compound, space group, case, measured, functional, remark, result
cobalt nickel hydride CoNiH2, "Pmma, no. 51", -, -, DFT (r2SCAN), -, mass per unit volume 7.83 g/cm3; formation energy ΔEcp relative to the most competing phases 107 meV per atom; cohesive energy (E_coh) 3.42 eV atom⁻¹; N(EF) 0.51 per eV per atom
Rh3InBi2 intermetallic, "P63/mcm, no. 193", -, -, "phonons alone in PBEsol, at 300 K, with spin-orbit coupling", -, phonon-limited electrical resistivity at room temperature including spin-orbit coupling 30.25 μΩ·cm; electronic mean free path ℓ at room temperature with spin–orbit interaction 5.2 nm
Au3Si4P4H, R3m, -, -, DFT (r2SCAN), -, G 32 GPa; elastic modulus (E) 83 GPa
As2NiO6, "P-31m, no. 162", -, -, r2SCAN+U+rVV10, -, G 100 GPa; elastic modulus (E) 254 GPa
lithium copper mercury germanide Li8Cu3HgGe4, "P-43m, no. 215", -, -, r2SCAN+rVV10, -, enthalpy of formation -0.32 eV atom⁻¹
magnesium mercury sulfide MgHg3S4, "I-42m, no. 121", "temperature: 900, bands: hse06, carriers: electrons, doping: 19", -, r2SCAN's bands fitted to HSE06's (with spin-orbit coupling), -, E_CBM − E_VBM of the bands used (HSE06+SOC) 1.38 eV
HfTiN2, I41/amd, spin-orbit: if heavy, -, "Eliashberg theory (on r2SCAN's linear response, with PBEsol's spin-orbit correction)", -, "superconducting critical temperature Tc (isotropic Migdal–Eliashberg, r2SCAN, with any spin–orbit coupling correction) 15.2 K; anisotropic Eliashberg Tc (r2SCAN, with any spin-orbit correction) 15.5 K; r2SCAN electron-phonon coupling constant λ including any spin-orbit correction 0.98; logarithmic moment ω_log of the Eliashberg spectral function at the r2SCAN level, after any spin-orbit correction 23.8 meV; Sommerfeld coefficient γ (r2SCAN, SOC-corrected where applicable) 7.10 mJ/(mol K²); defect-free London length λL calculated with r2SCAN, including the spin-orbit correction if any 38 nm"
tantalum tungsten silicide TaW2Si6, "I4/mmm, no. 139", -, -, DFT (r2SCAN), -, G 187 GPa; elastic modulus (E) 437 GPa
thorium copper phosphide ThCu2P2, "P-3m1, no. 164", -, volume = 18.18 Å³/atom (diffraction), r2SCAN+rVV10, -, volume 17.9 Å^3/atom
GeLi2P2(101) surface, "I-42d, no. 122", -, -, DFT (r2SCAN), perhaps lowered by a distortion, surface energy per unit area 0.53 J/m2
Cu3F4O, "C2/c, no. 15", temperature: 300, -, hybrid DFT (HSE06), without scattering by spins, "HSE06 BTE lattice thermal conductivity κL in the best-conducting direction at room temperature 7.69 W m-1 K-1; Tr(κL)/3 of the isotope-pure crystal at room temperature from the phonon Boltzmann equation with HSE06 4.58 W m-1 K-1; lattice contribution to the a-axis thermal conductivity at room temperature (HSE06 + BTE) 3.14 W m-1 K-1; lattice contribution to the thermal conductivity along b at room temperature (Boltzmann transport, HSE06 hybrid functional) 4.13 W m-1 K-1; c-axis lattice thermal conductivity at room temperature from the Boltzmann transport equation with HSE06 7.68 W m-1 K-1"
uranium chromium carbide U2Cr2C3, "C2/m, no. 12", "wavelength: 633, thickness: 10", -, DFT (PBEsol), -, spectrally averaged (400–700 nm) volume-normalised absorption of a small nanosphere in water 11.3 μm² per μm³; spectrally averaged (700–1350 nm) volume-normalised absorption of a small nanosphere in water 3.9 μm² per μm³; average interband ε2 from 800 to 2500 nm 52.8
Rh2As, Fm-3m, (331) surface, -, DFT (r2SCAN), -, WF 4.68 eV
yttrium scandium selenide YSc6Se8, "P63mc, no. 186", -, -, DFT (r2SCAN), -, volume 22.2 Å^3/atom
AuPS4Zn, "I-4, no. 82", -, -, r2SCAN+rVV10, -, enthalpy of formation -0.37 eV atom⁻¹
LiCoPd2 intermetallic, "P-6m2, no. 187", -, -, DFT (r2SCAN), -, volume 13.7 Å^3/atom